With r2SCAN, of the electrons alone, at long wavelengths, we obtain for CdInGaSe4 [I-4] an optical anisotropy Δn of 0.075 and an optical index n of 2.611. With r2SCAN+rVV10, averaged at 300 K, we obtain for LaHgI5 [Pm] an average hole effective mass of 0.82 m_0. Calculations on CaCd(SeCN)4 [P-1] with DFT-r2SCAN yield a total (electronic + ionic) dielectric constant of 8. With DFT-r2SCAN, we obtain for YZn3 [Pnma] an rms Fermi velocity of 4.83 10⁵ m/s and an intermediate plasma frequency ω_p normalized to the smallest ω_p of 1.2. Calculations on NaPb2Br5 [C2/c] with r2SCAN+rVV10 yield a total (electronic + ionic) dielectric constant of 38. Calculations on LaOsH6 [R-3m] with DFT-r2SCAN yield an average volume per atom of 10 Å³/atom. Calculations on K2BrCl5 [C2/m] with r2SCAN+rVV10 yield an average volume per atom of 29 Å³/atom. With DFT-HSE06, we obtain for InGaO3 [R3c] a theoretical band gap of 3.4 eV. Measurements on InGaO3 (β-Ga2O3 type, C2/m) find a band gap of 3.3 eV (approximate). With r2SCAN+rVV10, we obtain for Sc2RuSi2 [C2/m] a total magnetic moment per atom of 0.0 μB/atom. With DFT-r2SCAN, we obtain for KDyTi2O6 [Pmc21] a maximum thickness-mode coupling k_t² for longitudinal bulk acoustic waves of 25.1 %, a d_33,max of 34.7 pC/N, a highest longitudinal piezoelectric stress constant of 4.96 C/m2, a maximum e31,f of 3.42 C/m2, a maximum longitudinal piezoelectric voltage coefficient of 64.7 mV m/N and a maximum energy harvesting figure of merit e31,f²/ε of 21.0 GPa. Calculations on CaZn2N2 [P-3m1] with a calculation of effective masses (r2SCAN on HSE06's structure, without spin-orbit coupling) yield a minimum eigenvalue of the hole effective-mass tensor of 0.58 m_0, a m_h* along the heaviest direction of 1.54 m_0, a VB1–VB2 splitting at the VBM of 0.00 eV, a minimum CB to CB+1 separation ΔE_min around the CBM of 2.46 eV and a closest approach in energy of the top valence band to the next lower band around the VBM of 0.00 eV. With DFT-r2SCAN, we obtain for K3VO4 [Pmn21] an average volume per atom of 20 Å³/atom. Experimentally, K3VO4 (I-42m) has a volume of 17.82 Å³/atom (diffraction). With PET-OMAD, we obtain for SrPtP2 [P2/m] a MLIP-predicted thermal pressure coefficient αK_T at 300 K of 2.17 MPa/K. With DFT-r2SCAN, we obtain for β-boron trioxide an average volume per atom of 7 Å³/atom. Measurements on B2O3 (P3121) find a volume of 9.05 Å³/atom (diffraction). Calculations on MgGa2Br8 [P-1] with r2SCAN+rVV10 yield an E_form of -1.1 eV atom⁻¹. With DFT-r2SCAN, we obtain for Sr3TeO6 (strontium orthotellurate) [P21/c] an average volume per atom of 14 Å³/atom. Measurements on Sr3TeO6 (P-1) find a volume of 14.36 Å³/atom (296 K, diffraction). With at 0 K, r2SCAN, we obtain for KCd(NO2)3 [R3] a maximum clamped Pockels coefficient r^S of 3.37 pm/V, a largest product of refractive index cubed and clamped Pockels coefficient of 15.1 pm/V and a n³r^S/ε in the optimum orientation (ε ∥ applied field) of 2.08 pm/V. With r2SCAN+rVV10, we obtain for PdTe3Se2 [P-3m1] a photon-energy span of the hyperbolic band of 0.00 eV, a chroma C* of 5, a lightness index L* of 90, a CIELAB a* of 2, a yellowness (b*) of 4 and a minimum ħω_p over polarizations of 4.79 eV. Calculations on MgCdSn2P4 [I-4] with r2SCAN with independent particles and r2SCAN's gap, at long wavelengths yield a zero-frequency birefringence at the independent-particle level of 0.023 and a static refractive index in the independent-particle approximation of 3.10. With phonons alone in r2SCAN, at 300 K, we obtain for LaZn5 [P6/mmm] an electron mean free path λ at 300 K (r2SCAN) of 6.3 nm. Calculations on Sr3Co(CN)3 [P63/m] (temperature: 300) with Boltzmann equation in PET-OMat, on a structure that the potential relaxed and DFT didn't yield an off-diagonal fraction κ_OD/κ_L at 300 K (phonon Boltzmann transport, MLFF) of 21 %, a fraction of the scattering of heat-carrying phonons arising from four-phonon (4ph) processes at 300 K in a Boltzmann transport calculation with a machine learning interatomic potential (MLIP) of 34 % and a MLIP-BTE mean free path Λ_50 at 50% thermal conductivity accumulation at 300 K of 9.7 nm. Calculations on MgGa2I4 [C2/m] with r2SCAN, of the electrons alone, at long wavelengths yield an optical anisotropy Δn of 0.310 and an optical index n of 2.426. Calculations on CsRb(N3)2 [P4/nbm] with DFT-r2SCAN yield a density of 3.12 g/cm3, an E_compound − E_competing phases of 1 meV per atom and a cohesive energy of the solid of 3.96 eV atom⁻¹. Calculations on Hg2SiO4 [Fddd] with r2SCAN+rVV10 yield an average volume per atom of 14 Å³/atom. Calculations on Cs2SnBr6 [P-3m1] with r2SCAN+rVV10 yield a theoretical E_g^dir of 1.81 eV. Calculations on NaMg2RhPd2 [P4/mmm] with DFT-r2SCAN yield an electrical resistivity due to phonon scattering at 300 K in the direction of highest conductivity, calculated with r²SCAN of 3.47 μΩ·cm, a resistivity anisotropy ρ_max/ρ_min (r2SCAN) of 1.38, a phonon-limited resistivity at 77 K from the Ziman formula (r2SCAN) of 0.70 μΩ·cm, a r2SCAN relative temperature coefficient of the electron-phonon resistivity, d(ln ρ)/dT, at 300 K of 0.356 % per K, a Drude relaxation time at 300 K (r2SCAN) of 38.3 fs and a plasma energy ħω_p (r2SCAN) of 5.78 eV. Calculations on rhombohedral perovskite rubidium germanium iodide with r2SCAN+rVV10 yield an E_form of -0.9 eV atom⁻¹. Calculations on NaRh2Si2 [I4/mmm] with DFT-r2SCAN yield an E_form of -0.7 eV atom⁻¹. With DFT-r2SCAN, we obtain for K3SbS4 (potassium thioantimonate) [I-43m] (remark: without LO-TO splitting) a highest Γ-point phonon frequency of 357 cm^-1. Experiment gives K3SbS4 (Cmc21) a highest zone-centre phonon of 390 cm⁻¹ (powder, Raman). With DFT-r2SCAN, we obtain for Sr3SiO5 (tristrontium silicate) [P4/ncc] an average volume per atom of 14 Å³/atom. When it is measured, the volume is 14.32 Å³/atom (diffraction). With r2SCAN+rVV10, we obtain for InNbS2 [P-6m2] a total magnetic moment per atom of 0.0 μB/atom. Calculations on AgPd3O3 [Pmm2] with isotropic Eliashberg theory in PBEsol yield a T_c (isotropic Migdal–Eliashberg) of 0.0 K.